DFT results

4Hc-tantalum(IV) selenide was studied in LDA, where its near-Fermi-level density of states (DOS, window half-width ≈ 0.4 eV) equals 0.681 states/eV per atom. Within MS0, hexagonal HfPt$_6$Ge$_6$ [P6/mmm] (fixed HfCo$_6$Ge$_6$ cell) (remark: doubtful) is found to have a near-Fermi-level density of states (DOS, window half-width ≈ 0.4 eV) of 0.395 states/eV per atom. Within rVV10, CBrAs [R3m] (-1% biaxial strain in the (0001) plane) is found to have a mean atomic volume of 27.9 Å³ per atom. Pd3TeSSe4 [P3m1] was studied in PET-MAD-S 1.6 (machine-learned potential) (remark: doubtful: it includes the strain energy of another functional's geometry), where its enthalpy of formation equals -0.29 eV/atom. Within PBEsol, B2 AgCd is found to have a mean atomic volume of 18.2 Å³ per atom. Measurements on AgCd (Pm-3m) find a volume of 18.46 Å³/atom (diffraction). trigonal Nb$_4$Al$_3$Mo$_2$ [P$\bar{3}$m1] was studied in MS1, where its enthalpy of formation equals -0.13 eV/atom. CaMgV2O7 [C2] was studied in HSE06+BSE, where its binding energy E$_{bind}$ of the lowest momentum-direct exciton equals 1.997 eV, its E$_{opt}$ (first bright exciton) equals 3.492 eV and its n(589 nm) with excitonic effects equals 2.030. Within r²SCAN, a two-dimensional crystal of cadmium(II) chloride is found to have a calculated direct band gap of 4.651 eV. monoclinic C$_6$H$_{21}$GaN$_3$P [Cc] was studied in HSE06+D3(BJ) (remark: doubtful: the cell isn't fully relaxed), where its calculated energy gap equals 5.92 eV. Within HSE06, Cu2Se [Pn-3m] is found to have a calculated energy gap of 2.86 eV. In experiments on Cu2Se (cubic, Fm-3m), the band gap is 1.4 eV (indirect). Within PBEsol, tetragonal AgAlGeO$_4$ [I$\bar{4}$] (-1.2% (001) biaxial strain) is found to have a mean atomic volume of 14.1 Å³ per atom. trigonal ordered CdBe$_3$S$_{2.5}$Te$_{1.5}$ [P3m1] was studied in HSE06, where its calculated direct band gap equals 0.609 eV. monoclinic ordered Ge$_{0.5}$Sn$_{0.5}$S$_{0.25}$Te$_{0.625}$Se$_{0.125}$ [P2/m] was studied in PET-OMat-S (machine-learned potential), where its wavenumber of the lowest-lying optical phonon at the Brillouin zone centre (negative if imaginary) equals -104.8 cm⁻¹. Within r²SCAN, tetragonal CaFe$_2$Si$_2$ [I4/mmm] (-3% [001] uniaxial strain) (remark: doubtful) is found to have a strain energy E$_s$ of 6.929 meV per atom and a uniaxial stress (tension positive) of -4.621 GPa. tetragonal CoSi$_4$O$_{10}$ [P4/ncc] was studied in HSE06+D3, where its calculated energy gap equals 2.55 eV. Within SevenNet-0 (machine-learned potential), rhombohedral Ru$_2$Te$_3$ [R$\bar{3}$] is found to have a mean atomic volume of 23.0 Å³ per atom.